At the r²SCANh level, La4Ni3O10 (#64) shows a ΔH_f of -2.77 eV per atom. At the revPBE level, Cu3Au-type PdAu3 shows a ΔH_f of -0.07 eV per atom. In experiments on PdAu3 (alloy, Fm-3m), the formation enthalpy is -32 kJ/mol (298 K, direct reaction calorimetry). At the r²SCAN+D3 level, full-Heusler Mn2VGa shows a ΔH_f of -0.32 eV per atom. At the r²SCAN level, NaCeP2Se6 (#14) shows a ΔH_f of -0.92 eV per atom.